How well do first-principles methods describe CuP2O6 (C2/c)?

Volume: calculated: r²SCAN+U+rVV10 11.64 Å³/atom; DFT-r2SCAN 11.96 Å³/atom | experiment: 11.86 Å³/atom (diffraction)